Computed values

## orthorhombic hafnium titanate in Pmc2_1, under biaxial strain of +1.5% in the (100) plane, other dimensions fixed
DFT (PBEsol) results
remark: without LO-TO splitting
highest phonon wavenumber at q = 0 (without LO–TO splitting): 945 cm⁻¹

## monoclinic SnGe7S2Se6 in Pm, under biaxial strain of +1.6% in the (001) plane, other dimensions fixed
rev-vdW-DF2 results
nearest-neighbor distance averaged over all atoms: 2.553 Å
minimum distance from Sn to its nearest neighbors: 2.687 Å
distance from Sn to its farthest first-shell neighbor: 2.764 Å

## B1 magnesium sulfide
DFT (PBEsol) results
mh* (harmonic average over directions): 0.484 m_0

## hexagonal W3ReS8 in P-6m2
WC results
DOS within ~0.4 eV of EF: 0.243 states/eV per atom

## monoclinic TaMnGe4 in C2/m, -1.2% [010] uniaxial strain
DFT (PBEsol) results
magnetic moment: 0.17 μB/atom

## rhombohedral thallium hexafluoroarsenate in R-3
r2SCAN meta-GGA results
electron band mass: 0.88 m_0

## Cs3RbLi2In2I12 in R3m
DFT (PBEsol) results
formation energy per atom: -1.25 eV per atom

## hexagonal Sc5GaN6 in P-6m2
DFT (PBEsol) results
electron band mass: 0.51 m_0

## tetragonal rutile tin dioxide, biaxially strained by +2% in the (110) plane
rigid-ion Morse (force field) results
cell volume per atom: 12.3 Å^3/atom
experiment: unstrained SnO2 (P42/mnm): volume = 11.91 Å³/atom (diffraction)

## hexagonal AlGa3B4N4P4 in P-6m2, biaxially strained by +2% in the (0001) plane
PBE+D3(BJ) results
cell volume per atom: 15.2 Å^3/atom

## rhombohedral GaAlSb2 in R3m, biaxially strained by +1% in the (0001) plane
DFT-LDA results
remark: without LO-TO splitting
highest phonon wavenumber at q = 0 (without LO–TO splitting): 322 cm⁻¹

## trigonal WMoC in P3m1
DFT (PBEsol) results
cell volume per atom: 12.3 Å^3/atom

## VOF3 in Pnc2
r2SCAN meta-GGA results
calculated minimum vertical band gap: 2.438 eV

## CrMnTe2 in P-3m1
DFT (PBE) results
magnetic moment: 1.77 μB/atom

## 3C-SiC in F-43m
PBEsol0 results
calculated minimum vertical band gap: 6.463 eV
experiment: smallest direct gap = 6.0 eV (cubic, 300 K)

## AgInNF in R3m
PET-MAD-S 1.6 (machine-learned potential) results
remark: doubtful: it includes the strain energy of another functional's geometry
formation energy per atom: -0.53 eV per atom